First-principles data

Compound & Space group & System & expt. & Method & Remark & Computed band gap [eV] \\
\hline
BiSbIn$_2$O$_6$ & Pmn2$_1$ & uniaxially strained by -1% along [001] & - & DD-RSH-CAM+SOC & - & 3.59 \\
hexagonal Sb2Te & P-3m1 & +1.6% uniaxial strain along [1-100], other dimensions held & - & HISS & doubtful & 0.27 \\
Ga$_2$La$_3$ & I4/mmm & +3% biaxial (001) strain at constant perpendicular cell length & - & WC & - & 0.00 \\
Al$_3$In$_3$P$_2$Sb$_4$ & P3m1 & under an applied pressure of 6 GPa & - & DFT (r2SCAN) & doubtful: the gap is so narrow that the bands may be crossed or inverted & 0.06 \\
SrTiO3 & R-3c & - & SrTiO3 (perovskite, Pm-3m): band gap 3.25 eV (ellipsometry) & hybrid DFT (HSE06) & - & 3.40 \\
Rb2NaAgTiSe4 & C222 & - & - & DFT (PBEsol) & - & 1.35 \\
Ti2MoCr & Fm-3m & - & - & PBEsol+SOC & not the ground state & 0.00 \\
chalcopyrite CuBSe2 & I-42d & +1.5% uniaxial strain along [110] & - & MS-PBEl & - & 1.63 \\